Calculated properties

| Compound | Symmetry | Method | Result | measured |
|---|---|---|---|---|
| Na2 Tl7 | P-31m | r²SCAN | reflectivity for light of wavelength 450 nm 75 %; reflectivity for light of wavelength 550 nm 78 %; reflectivity for light of wavelength 633 nm 78 %; reflectivity for light of wavelength 650 nm 78 % | - |
| Ga1 Ni2 O4 | Fd-3m | r²SCAN+U | electric field gradient (EFG) Vzz at nickel nuclei -0.13 ×10²¹ V/m²; electric field gradient asymmetry η at the nickel nucleus 0.00; absolute value of the nuclear quadrupole coupling constant of nickel 0.491 MHz; highest-frequency Ni NQR line 0.245 MHz; electric field gradient (EFG) Vzz at gallium nuclei 0.00 ×10²¹ V/m²; electric field gradient (EFG) Vzz at oxygen nuclei 3.49 ×10²¹ V/m² | - |
| CrPSe3 | P21/m | r²SCAN | mean Cr spin moment together with the spin it induces in its surroundings 3 Bohr magnetons | - |
| Al1 Au2 Nb1 | P4/mmm | r²SCAN | reflectivity for light of wavelength 450 nm 57 %; reflectivity for light of wavelength 550 nm 50 %; reflectivity for light of wavelength 633 nm 48 %; reflectivity for light of wavelength 650 nm 47 % | - |
| Al8 La1 Sc3 | R3m | r²SCAN | unscreened free-carrier plasma energy ħω_p 3.18 eV; unscreened plasma energy (minimum over polarisation directions) 2.85 eV; lowest plasmon excitation energy 14.35 eV; Q_LSP (−ε′/ε″) at 633 nm 0.11; percentage of solar radiation absorbed by an opaque slab 39 %; luminous transmittance of a 10 nm thick film 17 % | - |
| Fe1 Ru4 Ta3 | Pmmm | r²SCAN | plasma frequency 2.81 eV; rms Fermi velocity ⟨v_F²⟩^(1/2) 3.20 ×10⁵ m/s; product of electrical resistivity ρ and carrier mean free path λ 21.1 ×10⁻¹⁶ Ω m²; smallest intraband plasma frequency 1.82 eV; largest principal plasma frequency 3.89 eV; ρ0λ along the best axis 11.2 ×10⁻¹⁶ Ω m² | - |
| NiSO4 | Cmcm | r²SCAN+U shifted to the HSE06 gap | refractive index in the long-wavelength limit 1.73; ε∞ 3.00; real refractive index (589 nm) 1.75; birefringence Δn at long wavelengths 0.027; optical anisotropy Δn (589 nm) 0.027; reciprocal dispersive power 58 | refractive index 1.695 (powder, at 589 nm, least principal value, grain immersion in white light) |
| Cl6 Mn1 Rb1 Tl2 | P2_1/c | r²SCAN+U+rVV10 | E_f -1.4 eV per atom | - |